According to r2SCAN+rVV10, HgCN2 (space group P21/c) (at 8 GPa) has a lattice parameter along the a axis of 5.427 Å, a lattice parameter b of 7.024 Å, a unit cell dimension c of 5.902 Å, a density ρ of 7.825 g/cm³, a mean nearest-neighbour (NN) spacing of 1.435 Å and a shortest center-to-vertex distance in the Hg coordination polyhedron of 2.093 Å. Experimentally, HgCN2 (P21/c) has a = 5.552 Å (diffraction by Liu et al., on the paper's own axes). At the r2SCAN+D3(BJ) level, Ga₂Te₂ClBr (space group #1) (Cm order) shows a lattice parameter along the a axis of 4.069 Å, a lattice parameter b of 6.291 Å, a unit cell dimension c of 7.783 Å, a density ρ of 4.411 g/cm³ and a mean nearest-neighbour (NN) spacing of 2.370 Å. At the r²SCAN level, W (space group Im-3m) shows a lattice parameter along the a axis of 3.173 Å, a density ρ of 19.12 g/cm³, a mean nearest-neighbour (NN) spacing of 2.748 Å, a shortest center-to-vertex distance in the W coordination polyhedron of 2.748 Å and a longest center-to-vertex distance in the W coordination polyhedron of 2.748 Å. Experiment gives it a = 3.16 Å (powder, Debye-Scherrer X-ray diffraction) and a density of 19.3 g/cm³ (cubic). According to r²SCAN, WCrNi6 (space group Pmm2) has a lattice parameter along the a axis of 4.125 Å, a lattice parameter b of 4.994 Å, a unit cell dimension c of 4.382 Å, a density ρ of 10.82 g/cm³ and a mean nearest-neighbour (NN) spacing of 2.482 Å. At the r²SCAN level, CaMgNiGa₂ intermetallic (space group #123) (at 6 GPa) shows a lattice parameter along the a axis of 4.478 Å, a unit cell dimension c of 4.562 Å, a density ρ of 4.765 g/cm³, a mean nearest-neighbour (NN) spacing of 2.433 Å, a shortest center-to-vertex distance in the Ca coordination polyhedron of 3.166 Å and a longest center-to-vertex distance in the Ca coordination polyhedron of 3.196 Å. According to r²SCAN, L12 Fe3Pt (space group Pm-3m) (+0.5% biaxial strain in the (111) plane) has a lattice parameter along the a axis of 3.731 Å, a density ρ of 11.60 g/cm³, a mean nearest-neighbour (NN) spacing of 2.616 Å, a shortest center-to-vertex distance in the Fe coordination polyhedron of 2.616 Å, a longest center-to-vertex distance in the Fe coordination polyhedron of 2.660 Å and a lattice strain perpendicular to the (111) planes of -1.983 %. When unstrained Fe3Pt (L1_2 cubic, Pm-3m) is measured, a = 3.73 Å. According to PBEsol, Fe₂PdMn₆ intermetallic (space group #12) (-0.8% biaxial strain in the (001) plane) (remark: not the ground state; doubtful) has a lattice parameter along the a axis of 7.850 Å, a lattice parameter b of 3.463 Å, a unit cell dimension c of 7.598 Å, a density ρ of 9.291 g/cm³, a mean nearest-neighbour (NN) spacing of 2.406 Å and a shortest center-to-vertex distance in the Mn coordination polyhedron of 2.377 Å. At the r²SCAN level, nickel lithium phosphide (Ni₅LiP) (space group #123) (+3% uniaxial strain along [110]) shows a lattice parameter along the a axis of 3.592 Å, a unit cell dimension c of 6.066 Å, a density ρ of 7.035 g/cm³, a mean nearest-neighbour (NN) spacing of 2.295 Å, a shortest center-to-vertex distance in the Ni coordination polyhedron of 2.214 Å and a longest center-to-vertex distance in the Ni coordination polyhedron of 2.575 Å. According to r²SCAN, CuIn2Bi (space group R3m) (+2.4% biaxial strain in the (0001) plane) has a lattice parameter along the a axis of 4.490 Å, a unit cell dimension c of 17.34 Å, a density ρ of 8.262 g/cm³, a mean nearest-neighbour (NN) spacing of 2.764 Å, a shortest center-to-vertex distance in the Bi coordination polyhedron of 2.751 Å and a longest center-to-vertex distance in the Bi coordination polyhedron of 3.232 Å. According to r²SCAN, scandium cobalt gallium germanide (Sc₂CoGaGe) (space group #12) (-1.5% uniaxial strain along [100]) has a lattice parameter along the a axis of 9.661 Å, a lattice parameter b of 4.014 Å, a unit cell dimension c of 9.706 Å, a density ρ of 5.706 g/cm³, a mean nearest-neighbour (NN) spacing of 2.522 Å and a shortest center-to-vertex distance in the Co coordination polyhedron of 2.346 Å. According to r²SCAN, Sc₄AsSb₂Bi (space group #10) (at 1 GPa) has a lattice parameter along the a axis of 7.091 Å, a lattice parameter b of 4.087 Å, a unit cell dimension c of 7.120 Å, a density ρ of 6.032 g/cm³, a mean nearest-neighbour (NN) spacing of 2.855 Å and a shortest center-to-vertex distance in the As coordination polyhedron of 2.808 Å. At the r2SCAN+rVV10 level, VHfS₃Se (space group #6) shows a lattice parameter along the a axis of 5.903 Å, a lattice parameter b of 3.488 Å, a unit cell dimension c of 6.050 Å, a density ρ of 5.394 g/cm³, a mean nearest-neighbour (NN) spacing of 2.445 Å and a lattice parameter β (conventional cell) of 90.20 degrees. According to HSE06, sodium niobium sulfide (NaNbS₂) (space group #187) (-3% biaxial strain in the (0001) plane) has a lattice parameter along the a axis of 3.283 Å, a unit cell dimension c of 7.256 Å, a density ρ of 4.413 g/cm³, a mean nearest-neighbour (NN) spacing of 2.548 Å, a shortest center-to-vertex distance in the S coordination polyhedron of 2.466 Å and a longest center-to-vertex distance in the S coordination polyhedron of 2.466 Å. At the HSE06+D3 level, AlGa₇Te₃Se₅ (space group #156) (at 2 GPa) shows a lattice parameter along the a axis of 3.833 Å, a unit cell dimension c of 31.84 Å, a density ρ of 5.297 g/cm³, a mean nearest-neighbour (NN) spacing of 2.475 Å, a shortest center-to-vertex distance in the Se coordination polyhedron of 2.457 Å and a longest center-to-vertex distance in the Se coordination polyhedron of 2.479 Å. According to r²SCAN, YNiCuZn intermetallic (space group #160) (-1% uniaxial strain along [11-20]) has a lattice parameter along the a axis of 4.163 Å, a unit cell dimension c of 13.56 Å, a density ρ of 6.819 g/cm³, a mean nearest-neighbour (NN) spacing of 2.514 Å, a shortest center-to-vertex distance in the Ni coordination polyhedron of 2.419 Å and a longest center-to-vertex distance in the Ni coordination polyhedron of 2.995 Å. According to PBEsol, manganese aluminum gallium germanide (Mn₂AlGaGe₂) (space group #74) (no spin) has a lattice parameter along the a axis of 5.572 Å, a lattice parameter b of 5.566 Å, a unit cell dimension c of 11.09 Å, a density ρ of 6.798 g/cm³ and a mean nearest-neighbour (NN) spacing of 2.467 Å. At the r2SCAN+D3(BJ) level, Zr2TiVS8 (space group P-3m1) shows a lattice parameter along the a axis of 3.522 Å, a unit cell dimension c of 22.86 Å, a density ρ of 3.636 g/cm³, a mean nearest-neighbour (NN) spacing of 2.481 Å, a shortest center-to-vertex distance in the S coordination polyhedron of 2.418 Å and a longest center-to-vertex distance in the S coordination polyhedron of 2.532 Å. At the r2SCAN+D3(BJ) level, C₁₂H₁₂S₄ (space group #14) (at 1 GPa) shows a lattice parameter along the a axis of 6.132 Å, a lattice parameter b of 13.61 Å, a unit cell dimension c of 12.70 Å, a density ρ of 1.787 g/cm³, a mean nearest-neighbour (NN) spacing of 1.238 Å and a shortest center-to-vertex distance in the C coordination polyhedron of 1.088 Å. According to PBEsol, VCo₄Ga₃ intermetallic (space group #63) (at 5 GPa) has a lattice parameter along the a axis of 5.590 Å, a lattice parameter b of 11.37 Å, a unit cell dimension c of 5.653 Å, a density ρ of 9.171 g/cm³, a mean nearest-neighbour (NN) spacing of 2.425 Å and a shortest center-to-vertex distance in the V coordination polyhedron of 2.419 Å. At the HSE06+D3 level, carbon dioxide (space group #136) (at 1 GPa) (remark: doubtful: two programs disagree under rVV10) shows a lattice parameter along the a axis of 4.187 Å and a (V − V0)/V0 of -9.597 %. According to HSE06, Zn₅MgSe₂Te₄ (space group #156) has a lattice parameter along the a axis of 4.265 Å, a unit cell dimension c of 21.11 Å, a density ρ of 5.092 g/cm³, a mean nearest-neighbour (NN) spacing of 2.583 Å, a shortest center-to-vertex distance in the Se coordination polyhedron of 2.471 Å and a longest center-to-vertex distance in the Se coordination polyhedron of 2.565 Å. According to HSE06, AlLiSiGeO₆ (space group #3) (-0.5% biaxial strain in the (010) plane) has a lattice parameter along the a axis of 5.280 Å, a lattice parameter b of 5.653 Å, a unit cell dimension c of 5.317 Å, a density ρ of 2.776 g/cm³, a mean nearest-neighbour (NN) spacing of 1.694 Å and a shortest center-to-vertex distance in the Li coordination polyhedron of 1.965 Å. At the PBEsol level, yttrium iron boride (YFeB) (space group #129) (+2% biaxial strain in the (001) plane) shows a lattice parameter along the a axis of 3.596 Å, a unit cell dimension c of 7.363 Å, a density ρ of 5.426 g/cm³, a mean nearest-neighbour (NN) spacing of 2.281 Å and a lattice strain perpendicular to the (001) planes of -1.980 %. According to PBEsol, Mn₅Ga intermetallic (space group #65) has a lattice parameter along the a axis of 3.817 Å, a lattice parameter b of 9.155 Å, a unit cell dimension c of 3.816 Å, a density ρ of 8.579 g/cm³ and a mean nearest-neighbour (NN) spacing of 2.384 Å. According to r²SCAN, modified spinel magnesium orthosilicate (+1.2% biaxial strain in the (001) plane) has a lattice parameter along the a axis of 5.763 Å, a lattice parameter b of 11.56 Å, a unit cell dimension c of 8.161 Å, a density ρ of 3.437 g/cm³, a mean nearest-neighbour (NN) spacing of 1.787 Å and a shortest center-to-vertex distance in the Si coordination polyhedron of 1.641 Å. In the lab, Mg2SiO4 (Imma) shows a = 5.694, b = 11.46, c = 8.256 Å (diffraction, on the paper's own axes). In the lab, unstrained Mg2SiO4 (wadsleyite, Imma) shows a density of 3.4729 g/cm³ (X-ray density). At the r²SCAN level, MoPSb (space group #36) (-1.6% biaxial strain in the (100) plane) shows a lattice parameter along the a axis of 3.312 Å, a lattice parameter b of 11.85 Å, a unit cell dimension c of 5.377 Å, a density ρ of 7.827 g/cm³, a mean nearest-neighbour (NN) spacing of 2.494 Å and a shortest center-to-vertex distance in the Sb coordination polyhedron of 2.496 Å. According to PBEsol, Zr₂CrMnCo₂ intermetallic (space group #63) (+1.5% biaxial strain in the (100) plane) (remark: doubtful) has a lattice parameter along the a axis of 4.956 Å, a lattice parameter b of 8.611 Å, a unit cell dimension c of 7.901 Å, a density ρ of 8.023 g/cm³, a mean nearest-neighbour (NN) spacing of 2.560 Å and a shortest center-to-vertex distance in the Cr coordination polyhedron of 2.414 Å. According to r²SCAN, TaRh5 (space group Cmmm) has a lattice parameter along the a axis of 3.849 Å, a lattice parameter b of 11.50 Å, a unit cell dimension c of 3.862 Å, a density ρ of 13.51 g/cm³ and a mean nearest-neighbour (NN) spacing of 2.688 Å. According to r²SCAN, titanium nickel antimonide (TiNi₆Sb) (space group #123) has a lattice parameter along the a axis of 3.645 Å, a unit cell dimension c of 7.224 Å, a density ρ of 9.028 g/cm³ and a mean nearest-neighbour (NN) spacing of 2.532 Å. According to r²SCAN, GaCuOSe (space group #156) has a lattice parameter along the a axis of 3.644 Å, a unit cell dimension c of 5.920 Å, a density ρ of 5.568 g/cm³, a mean nearest-neighbour (NN) spacing of 2.036 Å, a shortest center-to-vertex distance in the Se coordination polyhedron of 2.376 Å and a longest center-to-vertex distance in the Se coordination polyhedron of 2.432 Å. At the r²SCAN level, niobium palladium silicide (NbPdSi) (space group #62) (+2% uniaxial strain along [100]) shows a lattice parameter along the a axis of 6.594 Å, a lattice parameter b of 3.711 Å, a unit cell dimension c of 7.438 Å, a density ρ of 8.299 g/cm³, a mean nearest-neighbour (NN) spacing of 2.510 Å and a shortest center-to-vertex distance in the Si coordination polyhedron of 2.411 Å. Experiment gives NbPdSi (Pnma) a = 6.43, b = 3.767, c = 7.444 Å (Guinier powder X-ray diffraction, on the paper's own axes). According to PBEsol, ThSi2-type barium digermanide (space group #141) has a lattice parameter along the a axis of 4.732 Å, a unit cell dimension c of 14.64 Å, a density ρ of 5.724 g/cm³, a mean nearest-neighbour (NN) spacing of 2.772 Å and a minimum nearest-neighbour distance for Ba of 3.392 Å. In the lab, it shows a = 4.755, c = 14.73 Å (alpha-ThSi2 type, high-pressure phase, X-ray diffraction) and a density of 5.6 g/cm³ (alpha-ThSi2 type, high-pressure phase, measured density).